Simulation summary

[HSE] RbYBe₂F₈ (C2/m): theoretical lowest direct bandgap = 8.88 eV, theoretical E_g (with SOC) = 8.87 eV
[HSE] Rb₂CdSiTe₄ (I4̄2m): theoretical lowest direct bandgap = 2.02 eV, theoretical E_g (with SOC) = 1.60 eV, theoretical minimum direct band gap with spin-orbit coupling = 1.95 eV
[r²SCAN] Li₂Cr₂O₇·2H₂O (C2/c): theoretical lowest direct bandgap = 3.00 eV
[r²SCAN] Cs₂SrCu₂H₆ (R3̄m): theoretical lowest direct bandgap = 1.98 eV
[HSE] CsTlRu₂O₈ (C2/m): theoretical lowest direct bandgap = 0.79 eV
[r²SCAN] Sr₂YAlS₅ (Cmc2₁): theoretical lowest direct bandgap = 2.74 eV
[HSE] LiAcOBr2 (P4/nmm): theoretical lowest direct bandgap = 5.29 eV, theoretical E_g (with SOC) = 5.11 eV, theoretical minimum direct band gap with spin-orbit coupling = 5.11 eV
[HSE] Ca3CuRhO6 (C2/c): theoretical lowest direct bandgap = 1.61 eV
[HSE] SrCoAsO₆ (P312): theoretical lowest direct bandgap = 2.24 eV
[r2SCAN+rVV10] Cs₂RbK₃H₆ (C2/m): theoretical lowest direct bandgap = 3.05 eV
[HSE] C₁₅H₁₃BrO₅S (P1̄): theoretical lowest direct bandgap = 3.43 eV, theoretical E_g (with SOC) = 3.39 eV
[HSE] SrAg2P4O12 (P4/nbm): theoretical lowest direct bandgap = 4.64 eV, theoretical E_g (with SOC) = 4.57 eV
[HSE] Na₃Mn₂CrS₆ (C2/m): theoretical lowest direct bandgap = 1.08 eV
[HSE] CaEu₂B₁₀O₁₉ (C2): theoretical lowest direct bandgap = 2.50 eV
[HSE] Li₂NiCr₃O₈ (R3̄m): theoretical lowest direct bandgap = 0.99 eV
[HSE] thiospinel Co₂MnS₄: theoretical lowest direct bandgap = 2.30 eV
[HSE] AuSbOS (P2₁): theoretical lowest direct bandgap = 2.79 eV, theoretical E_g (with SOC) = 2.63 eV, theoretical minimum direct band gap with spin-orbit coupling = 2.65 eV
[HSE] C₁₁H₁₄O₂S (P2₁): theoretical lowest direct bandgap = 5.06 eV, theoretical E_g (with SOC) = 5.02 eV
[HSE] PbBi₆PtI₁₂ (R3̄): theoretical lowest direct bandgap = 1.84 eV, theoretical E_g (with SOC) = 1.02 eV, theoretical minimum direct band gap with spin-orbit coupling = 1.13 eV
[r2SCAN+U] CsVO(PO₄) (P2₁2₁2₁): theoretical lowest direct bandgap = 2.69 eV
[GW (G0W0 from r2SCAN)] ordered Mg₀.₂₅Zn₀.₇₅S (Pm): theoretical lowest direct bandgap = 4.01 eV, Z_VBM = 0.78, CBM quasiparticle weight Z = 0.82, theoretical E_g (with SOC) = 3.99 eV, theoretical minimum direct band gap with spin-orbit coupling = 3.99 eV; vs experiment: Mg0.25Zn0.75S (alloy, P63mc): band gap 3.95 eV (film, 300 K, optical transmission)
[r2SCAN+rVV10] RbAuUSe₂S (C2/m): theoretical lowest direct bandgap = 0.68 eV, theoretical E_g (with SOC) = 0.56 eV
[HSE] RbPbCrCl₆ (P312): theoretical lowest direct bandgap = 3.47 eV, theoretical E_g (with SOC) = 3.40 eV
[GW (G0W0 from r2SCAN)] Sr(OH)₂ (Pnma): theoretical lowest direct bandgap = 7.49 eV, Z_VBM = 0.79, CBM quasiparticle weight Z = 0.87, theoretical E_g (with SOC) = 7.33 eV, theoretical minimum direct band gap with spin-orbit coupling = 7.48 eV
[HSE] CaYTi2O6 (Pc): theoretical lowest direct bandgap = 1.52 eV
[HSE] Fr₂AuSbCl₆ (Fm3̄m): theoretical lowest direct bandgap = 2.29 eV, theoretical E_g (with SOC) = 0.84 eV, theoretical minimum direct band gap with spin-orbit coupling = 2.18 eV
[HSE] KBaPaO₄ (I4mm): theoretical lowest direct bandgap = 5.27 eV, theoretical E_g (with SOC) = 4.80 eV, theoretical minimum direct band gap with spin-orbit coupling = 4.86 eV
[HSE] Na2CuH3 (Cmce): theoretical lowest direct bandgap = 3.76 eV, theoretical E_g (with SOC) = 3.64 eV
[HSE] Fe₂P₂O₇ (C2/m): theoretical lowest direct bandgap = 3.78 eV
[HSE] Co₂(CO₃)Cl₂ (P2₁/m): theoretical lowest direct bandgap = 3.36 eV
[r2SCAN+rVV10] Ca₂YAgSe₄ (P2/m): theoretical lowest direct bandgap = 1.53 eV
[r²SCAN] SrAl2(PO4)2F2 (P212121): theoretical lowest direct bandgap = 6.34 eV